Simulation summary

Formula & Symmetry & System & Functional & Remark & Result & measured \\
\hline
(110)-oriented cubic VCrMnGe surface & F$\bar{4}$3m & 8.1-Å-thick slab & r²SCAN+rVV10 & doubtful & magnetic moment per atom 0.93 μB/atom & - \\
AlB2-type TiB2 & P6/mmm & (10-11) surface, 10.1 Å film & r2SCAN & - & avg. NN distance r$_{NN}$ 1.924 angstrom; slab thickness between the outermost nuclei 8.630 angstrom; closest atom–atom distance 1.706 angstrom & - \\
monoclinic Sr$_{2}$MgCd$_{3}$Sb$_{2}$Bi$_{2}$ & Cm & - & r2SCAN & - & computed bandgap energy 0.36 eV & - \\
monoclinic Mg$_{5}$In & C2/m & zinc replacing magnesium (site 3 of 3), site fraction 1/45 & r²SCAN+D3(BJ)-ATM & - & substitution energy 0.13 eV & - \\
PtB & P-3m1 & (11-20) surface, 6.1 Å film & PBEsol & - & electronic DOS in a window of about ±0.2 eV centered on the Fermi energy 0.288 states/eV per atom & - \\
tetragonal TaW$_{2}$ & I4/mmm & neutral tantalum antisite on the tungsten site, 27-atom simulation cell & PBEsol & - & electronic DOS in a window of about ±0.4 eV centered on the Fermi energy 0.496 states/eV per atom & - \\
tetragonal GaAl$_{4}$As$_{3}$Sb$_{2}$ & I$\bar{4}$m2 & - & r²SCAN-L & doubtful: it includes the strain energy of another functional's geometry & heat of formation -0.40 eV atom⁻¹ & - \\
(10$\bar{1}$0)-oriented rhombohedral Pd$_{5}$Sn surface & R32 & 6.9-Å-thick slab & HSE12s & doubtful: it includes the strain energy of another functional's geometry & specific surface energy 1.44 J m-2 & - \\
Cr4ZnC2P & P-6m2 & - & LDA & - & electronic DOS in a window of about ±0.2 eV centered on the Fermi energy 0.773 states/eV per atom & - \\
tetragonal MgY$_{2}$ScC & P4/mmm & neutral yttrium vacancy, 30-atom supercell, elemental reference states & PBEsol & - & E$_{f}$ 3.51 eV & - \\
orthorhombic BaMg$_{2}$Ti$_{2}$O$_{7}$ & Cmm2 & - & SevenNet-l3i5 (machine-learned potential) & - & highest Γ-point phonon frequency of the simulation cell 736.9 cm-1 & - \\
ZrNb3C4 & R-3m & neutral Zr vacancy, 32-atom cell, from the pure elements & AM05 & doubtful: it includes the strain energy of another functional's geometry & E$_{f}$ 7.12 eV & - \\
tetragonal Mo$_{6}$PtAl & P$\bar{4}$m2 & neutral molybdenum antisite on the aluminum site, 32-atom supercell, elemental reference states & r2SCAN & - & E$_{f}$ 1.37 eV & - \\
CaLa2Cu3 & P4/mmm & - & TM & - & electronic DOS in a window of about ±0.2 eV centered on the Fermi energy 0.895 states/eV per atom & - \\
Tl5Br4I & C2/m & (100) surface, 13.5 Å film & HSEsol & - & computed bandgap energy 3.14 eV & - \\
trigonal CaMnF$_{6}$ & P312 & - & PBEsol+DMFT & - & maximum PM-phase persistent d-shell moment 2.950 Bohr magnetons; highest instantaneous on-site magnetic moment of the d electrons 3.100 Bohr magnetons & - \\
(10$\bar{1}$0)-oriented hexagonal Y$_{6}$RuSb$_{2}$ surface & P$\bar{6}$2m & 7.0-Å-thick slab & HSE12s & - & electronic DOS in a window of about ±0.2 eV centered on the Fermi energy 0.943 states/eV per atom & - \\
Mn2SCl2 & C2/m & neutral S vacancy, 30-atom cell, from the pure elements & rVV10 & - & E$_{f}$ 3.63 eV & - \\
Pb4SeS3 & Cmmm & - & SevenNet-0 (machine-learned potential) & - & bulk elastic modulus 48 GPa & - \\
FeSi-type RuGe & - & - & HSE06 & - & computed largest eigenvalue gap in the neighborhood of the Fermi level 0.626 eV; computed HOMO-LUMO gap 0.626 eV & band gap = 0.15 eV (B20 cubic, ceramic, electrical resistivity) \\
TiNb2Cu & P4mm & (110) surface, 4.6 Å film & HSE06 & - & electronic DOS in a window of about ±0.2 eV centered on the Fermi energy 0.809 states/eV per atom & - \\
monoclinic K$_{2}$Na$_{2}$ThO$_{4}$ & C2/m & - & HSE06 & - & computed minimum direct band gap 3.323 eV & - \\
monoclinic BaSnNb$_{2}$O$_{8}$ & C2/m & - & MACE-MPA-0 (machine-learned potential) & - & heat of formation -2.58 eV atom⁻¹ & - \\
rhombohedral LiFeSn$_{2}$O$_{6}$ & R3 & - & SevenNet-0 (machine-learned potential) & - & arithmetic mean of the Voigt and Reuss shear moduli 62.53 GPa; Hill Young's modulus E$_{H}$ 160.6 GPa; C11 215.2 GPa; C12 90.92 GPa; C13 79.39 GPa; C33 190.9 GPa & - \\
(110)-oriented tetragonal TiAgAl$_{2}$ surface & P4mm & 8.4-Å-thick slab & r²SCAN+SOC & - & computed bandgap energy 0.00 eV & - \\
chalcopyrite AgAlSe2 & I-42d & C substituting for Se, 1 in 16 & TPSS & doubtful: it includes the strain energy of another functional's geometry & substitution energy 4.16 eV & - \\
monoclinic Ba$_{8}$Au$_{2}$AgP & P2/m & neutral nitrogen interstitial defect, 24-atom simulation cell & PBEsol & - & electronic DOS in a window of about ±0.4 eV centered on the Fermi energy 0.764 states/eV per atom & - \\
HoAsO4 & I41/amd & - & PBEsol & - & heat of formation -2.33 eV atom⁻¹ & - \\
tetragonal Hg$_{8}$SeTe$_{7}$ & P$\bar{4}$2m & bismuth replacing tellurium (site 2 of 4), site fraction 1/14 & HSE06 & - & computed HOMO-LUMO gap 0.000 eV & - \\
(110)-oriented tetragonal Fe$_{5}$Co$_{4}$Ni surface & P4/m & 8.8-Å-thick slab & PBEsol & - & magnetic moment per atom 2.16 μB/atom & - \\
rhombohedral Ag$_{6}$Al & R$\bar{3}$ & - & PBEsol & - & bulk elastic modulus 119 GPa & - \\
orthorhombic Ta$_{3}$B$_{4}$ & Immm & - & r2SCAN & - & average volume per atom 10.3 Å3/atom & volume = 10.30 Å³/atom (diffraction) \\